DFT results

Compound	Space group	System	Theory	Remark	Result	observed
In15PbO24	R-3	-	HSE06	-	calculated largest gap near EF 1.842 eV; calculated E_LUMO − E_HOMO 0.000 eV	-
monoclinic Ba2LaNbO6	No. 12	-	mBJ	-	calculated largest gap near EF 4.104 eV; calculated E_LUMO − E_HOMO 4.104 eV	-
monoclinic ordered Ga0.6Al0.4P0.4Sb0.6	No. 8	neutral Ga-on-Sb antisite defect (site 3 of 3), calculated in a cell of 30 atoms	HSE06	-	calculated largest gap near EF 0.628 eV; calculated E_LUMO − E_HOMO 0.000 eV	-
Na2CaSnBr6	R3	neutral H interstitial, 30-atom cell	HSE06	-	calculated largest gap near EF 2.578 eV; calculated E_LUMO − E_HOMO 1.379 eV; total magnetization of the cell 1 Bohr magnetons; largest local spin magnetic moment μ_spin 0.303 Bohr magnetons	-
Sc3InAl2N6	Pmmm	-	HSE06	-	calculated largest gap near EF 1.925 eV; calculated E_LUMO − E_HOMO 1.925 eV	-
trigonal Zn3S2Se	No. 157	Sb-on-Zn substitution (next to 4 S), 16.7% Sb substitution	HSE06	doubtful: the cells may differ in a second way, such as a distortion that only some of them made, so their differences needn't come from the stated change	calculated largest gap near EF 1.201 eV	-
rhombohedral AlB4P3As2	No. 160	Ge-on-P substitution (site 1 of 3), 1 of 12 replaced	RS-DDH	-	calculated largest gap near EF 0.584 eV; calculated E_LUMO − E_HOMO 0.000 eV	-
α-OsP4	-	neutral vacant P site (next to 2 Os and 2 P), calculated in a cell of 30 atoms	HSE06	-	calculated largest gap near EF 0.397 eV; calculated E_LUMO − E_HOMO 0.397 eV; total magnetization of the cell 1 Bohr magnetons; largest local spin magnetic moment μ_spin 0.214 Bohr magnetons	undoped OsP4 (r, CdP4 type, P21/c): band gap 0.4 eV (powder, 300 to 500 K, thermal gap, twice the resistivity activation energy, resistivity vs temperature)
LaAuO	P4/nmm	-	LDA	-	calculated largest gap near EF 0.284 eV; calculated E_LUMO − E_HOMO 0.284 eV	-
Be3Zn4Te7	R3m	Bi substituting for Te (site 5 of 7), 14.3% Bi	HSE06	-	calculated largest gap near EF 1.163 eV; calculated E_LUMO − E_HOMO 0.000 eV	-
monoclinic Li2YBiTe4	No. 10	Sn-on-Bi substitution, 1 of 4 replaced	r2SCAN	-	calculated largest gap near EF 1.129 eV; calculated E_LUMO − E_HOMO 0.000 eV	-
tetragonal TiS	No. 109	-	PBEsol0	doubtful	calculated largest gap near EF 0.639 eV; calculated E_LUMO − E_HOMO 0.639 eV	-
rhombohedral GaAl6P4As3	No. 160	neutral vacant Al site (site 3 of 6), calculated in a cell of 42 atoms	LDA	doubtful: the moment doesn't fit the electron count, so bands are partly filled on this k-mesh	calculated largest gap near EF 0.847 eV; calculated E_LUMO − E_HOMO 0.000 eV	-
monoclinic ordered Mg0.2Cd0.2Zn0.6O	No. 8	neutral vacant O site (site 5 of 5), calculated in a cell of 30 atoms	HSE06	-	calculated largest gap near EF 2.817 eV; calculated E_LUMO − E_HOMO 2.817 eV	-
rhombohedral Rb4PbBr6	No. 167	Se-on-Br substitution, 4.17% Se substitution	HSE12	-	calculated largest gap near EF 3.153 eV; calculated E_LUMO − E_HOMO 1.562 eV; total magnetization of the cell 1 Bohr magnetons; largest local spin magnetic moment μ_spin 0.444 Bohr magnetons	-
monazite-type BiPO4	-	Ge-on-P substitution, 1 of 4 replaced	PBEsol	doubtful: the moment doesn't fit the electron count, so bands are partly filled on this k-mesh	calculated largest gap near EF 3.558 eV; calculated E_LUMO − E_HOMO 0.000 eV	undoped BiPO4 (P21/c): band gap 3.87 eV (powder, diffuse reflectance)
monoclinic ordered Cd0.5Hg0.5Se0.5Te0.5	No. 3	-	PBEsol	-	calculated largest gap near EF 0.204 eV; calculated E_LUMO − E_HOMO 0.204 eV	-
monoclinic ordered Hf0.5Ti0.5S2	No. 11	-	M06-2X	-	calculated largest gap near EF 3.617 eV; calculated E_LUMO − E_HOMO 3.617 eV	-
orthorhombic Ca2SnO4	No. 55	Ge-on-Sn substitution, 1 of 8 replaced	HSE06	-	calculated largest gap near EF 4.514 eV; calculated E_LUMO − E_HOMO 4.514 eV	undoped Ca2SnO4 (Pbam): band gap 5.05 eV
monoclinic CaMgTaN3	No. 11	neutral interstitial H atom, calculated in a cell of 24 atoms	r2SCAN	-	calculated largest gap near EF 1.291 eV; calculated E_LUMO − E_HOMO 0.000 eV	-
trigonal Cd5ZnSe5Te	No. 143	Cl-on-Se substitution (site 2 of 3), 1 of 15 replaced	vdW-DF-cx	-	calculated largest gap near EF 0.672 eV; calculated E_LUMO − E_HOMO 0.000 eV	-
orthorhombic Sc2S3	No. 70	C-on-S substitution (site 1 of 2), 1 of 24 replaced	PBEsol	-	calculated largest gap near EF 0.737 eV; calculated E_LUMO − E_HOMO 0.737 eV	undoped Sc2S3 (Fddd): band gap 2.8 eV
monoclinic ordered Cd0.5Zn0.5S0.875Te0.125	No. 6	neutral Te-on-Cd antisite defect (site 4 of 4), calculated in a cell of 32 atoms	r²SCAN+D3(BJ)	-	calculated largest gap near EF 1.031 eV; calculated E_LUMO − E_HOMO 1.031 eV	-
monoclinic Ga7P2As2Sb3	No. 8	-	HSE06	-	calculated largest gap near EF 0.658 eV; calculated E_LUMO − E_HOMO 0.658 eV	-
tetragonal ordered In0.125Ga0.25Al0.625N	No. 115	neutral vacant Ga site, calculated in a cell of 32 atoms	DSH	doubtful	calculated largest gap near EF 1.906 eV	-
Zn2SSe	Pm	neutral S vacancy (site 2 of 3), 24-atom cell	DD-RSH-CAM	-	calculated largest gap near EF 2.447 eV; calculated E_LUMO − E_HOMO 2.447 eV	-
trigonal MgHg2Zn3Te6	No. 156	-	DD-r²SCANH	-	calculated largest gap near EF 1.319 eV; calculated E_LUMO − E_HOMO 1.319 eV	-
Ba2ScAsO6	Fm-3m	S substituting for O, 1 in 24	HSE06	-	calculated largest gap near EF 3.656 eV; calculated E_LUMO − E_HOMO 3.656 eV	-
monoclinic Rb2KTlI4	No. 10	neutral Tl self-interstitial, calculated in a cell of 32 atoms	DD-RSH-CAM	-	calculated largest gap near EF 2.097 eV; calculated E_LUMO − E_HOMO 1.909 eV; total magnetization of the cell 1 Bohr magnetons; largest local spin magnetic moment μ_spin 0.201 Bohr magnetons	-
monoclinic ScInGaN3	No. 5	neutral Sc-on-In antisite defect (site 1 of 2), calculated in a cell of 36 atoms	HSE12s	-	calculated largest gap near EF 3.290 eV; calculated E_LUMO − E_HOMO 3.290 eV	-
InAl7As7Sb	Cm	-	HSE06	-	calculated largest gap near EF 1.800 eV; calculated E_LUMO − E_HOMO 1.800 eV	-
monoclinic ordered Ga0.6Al0.4P0.4As0.6	No. 5	-	r²SCAN+SOC	-	calculated largest gap near EF 1.713 eV; calculated E_LUMO − E_HOMO 1.713 eV	-